triclinic MgSnP$_{2}$O$_{7}$ in P$\bar{1}$, No. 2 by DFT-r2SCAN → volume 12.3 Å³ per atom
Li2NiMn2O6 in Cmce by r²SCAN+U → volume 9.8 Å³ per atom; vs experimental value: volume 9.74 Å³/atom (diffraction)
Ca3Mg9Rh2 in Immm by DFT-r2SCAN → volume 23.6 Å³ per atom
triclinic C$_{11}$H$_{11}$NO$_{5}$ in P$\bar{1}$, No. 2 by r²SCAN+rVV10 → volume 8.9 Å³ per atom
Rb2NiMnBr6 in Fm-3m by r²SCAN+U+rVV10 → volume 28.4 Å³ per atom
cubic Tl$_{2}$CeNpO$_{6}$ in Fm$\bar{3}$m, No. 225 by r²SCAN+U → volume 16.3 Å³ per atom
triclinic C$_{6}$H$_{5}$NO$_{5}$S in P$\bar{1}$, No. 2 by r²SCAN+rVV10 → volume 9.9 Å³ per atom; vs experimental value: volume 10.46 Å³/atom (293 K, diffraction)
monoclinic RbSrAsS$_{4}$ in P2$_{1}$/m, No. 11 by r²SCAN+rVV10 → volume 27.8 Å³ per atom
HgGeAsBr in P3m1 by r²SCAN+rVV10 → volume 26.8 Å³ per atom
tetragonal NaBiGeCl$_{6}$ in P4$_{2}$nm, No. 102 by r²SCAN+rVV10 → volume 27.4 Å³ per atom
triclinic C$_{11}$H$_{19}$NO in P$\bar{1}$, No. 2 by r²SCAN+rVV10 → volume 8.2 Å³ per atom
orthorhombic La$_{12}$Zn$_{5}$In in Immm, No. 71 by DFT-r2SCAN → volume 31.2 Å³ per atom
trigonal NiIr$_{2}$ in P$\bar{3}$m1, No. 164 by DFT-r2SCAN → volume 13.2 Å³ per atom
rhombohedral Rb$_{2}$HI in R$\bar{3}$m, No. 166 by r²SCAN+rVV10 → volume 37.3 Å³ per atom
tetragonal Ca$_{2}$Ag$_{3}$GaSn$_{4}$ in P$\bar{4}$m2, No. 115 by DFT-r2SCAN → volume 24.2 Å³ per atom
orthorhombic K$_{2}$Te$_{2}$O$_{7}$ in Imma, No. 74 by DFT-r2SCAN → volume 13.8 Å³ per atom
ScPd2Si in Pnma by DFT-r2SCAN → volume 16.0 Å³ per atom
monoclinic LiAg2RuF8 in P2/m, #10 by DFT-r2SCAN → volume 14.5 Å³ per atom
monoclinic LaMg$_{11}$Cu in C2/m, No. 12 by DFT-r2SCAN → volume 22.8 Å³ per atom
InSn2Bi in R3m by r²SCAN+rVV10 → volume 30.4 Å³ per atom
NaYPuCl6 in P-31c by r²SCAN+U → volume 28.8 Å³ per atom
trigonal SrCu$_{2}$AgSb$_{2}$ in P$\bar{3}$m1, No. 164 by DFT-r2SCAN → volume 22.1 Å³ per atom
tetragonal Mg$_{5}$Si$_{3}$ in I4/mcm, No. 140 by DFT-r2SCAN → volume 19.3 Å³ per atom
CrNbS5 in P21/m by r²SCAN+rVV10 → volume 18.7 Å³ per atom
monoclinic CsPu$_{2}$F$_{8}$ in C2/m, No. 12 by r²SCAN+U → volume 16.4 Å³ per atom
orthorhombic Y$_{3}$Ir$_{8}$B$_{6}$ in Fmmm, No. 69 by DFT-r2SCAN → volume 13.6 Å³ per atom
monoclinic SrAlSn$_{2}$ in P2$_{1}$/m, No. 11 by DFT-r2SCAN → volume 29.1 Å³ per atom
trigonal NaAgOsBr$_{6}$ in P$\bar{3}$1c, No. 163 by r²SCAN+rVV10 → volume 26.9 Å³ per atom
monoclinic Sr$_{4}$InGe in C2/c, No. 15 by DFT-r2SCAN → volume 39.0 Å³ per atom
rhombohedral K$_{3}$Tl$_{4}$AgCl$_{8}$ in R$\bar{3}$m, No. 166 by r²SCAN+rVV10 → volume 29.7 Å³ per atom
hexagonal DyPdTl in P$\bar{6}$2m, No. 189 by DFT-r2SCAN → volume 21.9 Å³ per atom; vs experimental value: volume 21.39 Å³/atom (diffraction)
orthorhombic Y$_{6}$RhPd$_{2}$ in Immm, No. 71 by DFT-r2SCAN → volume 25.1 Å³ per atom